Simulation summary

| Compound | Space group | Case | measured | Theory | Remark | Result |
|---|---|---|---|---|---|---|
| inverse Heusler Fe2CoGe | - | point defect Ru_Ge, substitution level 1/8 | - | DFT (PBEsol) | - | electronic density of states near the Fermi level (within about 0.4 eV) 0.707 states/eV per atom; spin polarization near E_F -5.34 %; maximum spin magnetic moment on a single atom 2.637 μB |
| Au3Ag2Sn3 (11-20) surface | No. 193 | 8.2 Å thick | - | r2SCAN meta-GGA | doubtful: the cells may differ in a second way, such as a distortion that only some of them made, so their differences needn't come from the stated change | work function φ 4.6 eV |
| Ti4MoRu3 | No. 123 | point defect Nb_Ti (next to 8 Ru), substitution level 1/16 | - | PET-OMAD-S (machine-learned potential) | - | substitution energy 0.8 eV |
| LaLu5N6 | No. 12 | - | - | PET-MAD-S 1.6 (machine-learned potential) | - | polycrystalline shear modulus in the Voigt-Reuss-Hill approximation 131.7 GPa; Young's modulus E in the Hill approximation 308.0 GPa; highest zone-center phonon frequency of the computed cell 586.0 cm^-1; Poisson's ratio (Voigt–Reuss–Hill average) 0.170; speed of sound (longitudinal, polycrystalline) 5.511 km/s; transverse elastic wave velocity in the polycrystal 3.476 km/s |
| GeC (germanium carbide) | No. 10 | point defect Vac_C^0 (site 2 of 2), cell size N_atoms = 32 | - | r2SCAN50 | doubtful: the moment doesn't fit the electron count, so bands are partly filled on this k-mesh | computed E_LUMO − E_HOMO 0.000 eV; total spin moment m_s of the cell 0.750 μB; maximum spin magnetic moment on a single atom 0.352 μB |
| TaNbCrRu (110) surface | No. 99 | 4.4 Å thick | - | PBEsol+SOC | doubtful | work function φ 4.5 eV |
| Cs2Cd2AsBi | No. 99 | - | - | DFT (PBEsol) | - | electronic density of states near the Fermi level (within about 0.4 eV) 0.099 states/eV per atom |
| V4Ga3Si5 | No. 1 | - | - | r2SCAN meta-GGA | - | ρ_calc 4.963 g cm⁻³; mean nearest-neighbour distance 2.514 Å; a-axis lattice constant 5.003 Å; cell parameter along the b axis 5.043 Å; lattice constant c 8.757 Å; average distance d_avg from Ga to the 8 nearest atoms 2.676 Å |
| Ta2NbSb | No. 131 | point defect Cr_Nb, substitution level 1/8 | - | DFT (PBEsol) | - | electronic density of states near the Fermi level (within about 0.4 eV) 0.507 states/eV per atom |
| n = 2 Ruddlesden–Popper Sr3Ti2O7 | - | point defect Mn_Ti, substitution level 1/8 | undoped Sr3Ti2O7 (I4/mmm): band gap 3.14 eV (powder, UV-visible diffuse reflectance) | GW (G₀W₀@HSE06) | - | computed largest energy gap near the Fermi level 3.592 eV; computed E_LUMO − E_HOMO 3.592 eV |
| Ti3Ru (010) surface | No. 71 | 6.7 Å thick | - | DFT-LDA | - | surface energy per unit area 2.4 J m-2 |
| Cs2K2CdP2 (11-20) surface | No. 166 | 5.8 Å thick | - | r2SCAN meta-GGA | - | CBM depth below vacuum 1.2 eV |